Simulation summary

- BiSrBaCl (P4/mmm, No. 123), (110) face, 9.9-Å-thick slab: PBE+D3(BJ) E_vac − E_CBM 2.64 eV
- GeZrO4 (Cmmm, No. 65), (100) face, 13.1-Å-thick slab: DFT-r2SCAN valence band maximum below the vacuum level 8.09 eV
- AuGa2, (111) film, about 14 Å thick, with Sn for the outermost Ga: DFT-PBEsol DOS within ~0.2 eV of EF 0.332 states/eV per atom
- indium(II) sulfide (Pnnm, No. 58), (010) face, 16.0-Å-thick slab: PBEsol+D3 (remark: doubtful: it includes the strain energy of another functional's geometry) γ_surf 1.01 J m⁻²
- boron nitride (F-43m, No. 216), (110) face, 7.6-Å-thick slab: PBE0@PBE valence band maximum below the vacuum level 7.88 eV
- Ga4In2PSb5 (Pm, No. 6), Te substitutional on Sb (Te_Sb) (site 2 of 5), 1 in every 10 substituted: DFT-PBEsol (remark: doubtful: it includes the strain energy of another functional's geometry) substitution energy 0.02 eV
- rock-salt indium mononitride, (110) face, 11.5-Å-thick slab: PBE+D4 DOS within ~0.2 eV of EF 0.167 states/eV per atom
- SrNaP (P-62m, No. 189): SevenNet-0 (machine-learned potential) formation energy -0.79 eV atom⁻¹
- Mo2WNb (Cmmm, No. 65): PET-OMat-S (machine-learned potential) (remark: without LO-TO splitting) highest phonon wavenumber at q = 0 (without LO–TO splitting) 244 cm⁻¹
- NbSiC2 (P3m1): DFT-PBE unit-cell edge length a 3.218 Å, c 5.549 Å, ρ 4.838 g/cm³, mean nearest-neighbour distance 1.966 Å, shortest nearest-neighbor distance 1.931 Å
- Si4GeC3 (P-43m, No. 215): DFT-PBEsol DOS within ~0.4 eV of EF 0.125 states/eV per atom
- GaInS3 (R32, No. 155), (10-10) face, 5.5-Å-thick slab: HSE06@PBE theoretical energy gap 3.02 eV; vs measured: bulk GaInS3 (P61): band gap 2.73 eV (imaging spectroscopic ellipsometry)
- SnZn2GeO6 (R3, No. 146): DFT-PBE ε∞ (isotropic average) 4.714, n∞ (orientational average) 2.171
- beta-gallium sesquioxide (C2/m, No. 12), (100) face, 17.9-Å-thick slab: PBE+D3 E_vac − E_CBM 4.73 eV; vs measured: electron affinity 4 eV (single crystal, (100) face, photoemission spectroscopy)
- Si2GeSn (Pmma, No. 51): PET-OMAD-S (machine-learned potential) V/N 23.8 Å^3/atom
- AlInN2 (I-42d, No. 122), (110) face, 10.0-Å-thick slab: HSE06@PBE theoretical lowest direct bandgap 2.303 eV; vs measured: Al0.5In0.5N (alloy, wurtzite, P63mc): optical gap 2.56 eV (film, sputtered on sapphire, degenerate n-type 10^20-10^21 cm-3, Burstein-Moss shifted)
- MoW2Si6 (Fmmm, No. 69), neutral missing W atom (v_W), 27-atom supercell, referenced to the pure elements: DFT-PBE defect formation energy 3.29 eV
- GeSiN2O (Cm, No. 8), neutral Si interstitial (Si_i), 30-atom supercell, referenced to the pure elements: PBEsol+D3(BJ) (remark: doubtful: it includes the strain energy of another functional's geometry) defect formation energy 2.80 eV
- CoP2 (P21/c), (001) surface, 10.2 Å film: DFT-r2SCAN γ_surf 1.38 J m⁻²
- C14 Laves phase TiFe2 (P63/mmc): DFT-PBEsol DOS within ~0.4 eV of EF 1.308 states/eV per atom, spin polarization ratio near the Fermi energy -10.09 %, largest local spin magnetic moment μ_spin 0.909 μ_B; vs measured: ordered moment 1.4 μB (for Fe, the largest, on the 6h site, at 4 K)
- aluminium, (001)-cut slab, ~10 Å thick: rSCAN (remark: doubtful) workfunction 4.43 eV
- Al3NO3 (R-3m), Si substituting for N, 1 in 4: PBE+D3(BJ) (remark: doubtful) total spin moment ms of the cell 0.115 μ_B, largest local spin magnetic moment μ_spin 0.070 μ_B
- AlCu (P4/mmm, No. 123), (110) face, 4.1-Å-thick slab: EAM (force field) γ_surf 1.46 J m⁻²
- Zn3Mg5O8 (I4/mmm, No. 139): rigid-ion Morse (force field) ΔH_mix relative to ZnO (Fm-3m) and MgO (Fm-3m) 2.605 meV per atom
- Al2BN3 (Cmc2_1, No. 36), (100) face, 4.5-Å-thick slab: DFT-PBE E_vac − E_CBM 2.78 eV
- ZrTiN2 (P-6m2), (11-20) surface, 6.1 Å film: DFT (LDA) workfunction 3.69 eV
- PtSeTe (P3m1): r2SCAN+D3(BJ) DOS within ~0.4 eV of EF 0.284 states/eV per atom
- alpha-gold monoselenide (C2/m, No. 12), Br substitutional on Se (Br_Se) (site 1 of 2), 1 in every 12 substituted: r2SCAN+D3(BJ) DOS within ~0.4 eV of EF 0.176 states/eV per atom
- Al3AgLi2O6 (C2/m, No. 12), neutral Li on the Al site (Li_Al) (site 1 of 2), calculated in a cell of 36 atoms: SCAN (remark: doubtful) theoretical widest DOS gap near the Fermi level EF 2.929 eV
- Rh2LiSi2 (P4/mbm, No. 127), Sb substitutional on Si (Sb_Si), 1 in every 12 substituted: DFT (LDA) (remark: doubtful: it includes the strain energy of another functional's geometry) substitution energy 2.04 eV
- Zn8Cd2Te3S3Se4 (Pm, No. 6): Stillinger-Weber (force field) arithmetic mean of the Voigt and Reuss shear moduli 31.73 GPa, Hill-averaged Young's modulus 83.01 GPa, highest zone-center phonon frequency of the computed cell 423.3 cm⁻¹, ΔH_mix relative to CdZn4S3Se2 (Cm) and CdZn4Te3Se2 (Cm) 8.787 meV per atom, Poisson's ratio (Voigt–Reuss–Hill average) 0.308, polycrystalline longitudinal elastic wave velocity vl 4.679 km s⁻¹
- CaNa4CS (P-6m2, No. 187), Cl substitutional on S (Cl_S), 1 in every 4 substituted: DFT (LDA) (remark: doubtful: it includes the strain energy of another functional's geometry) substitution energy -0.52 eV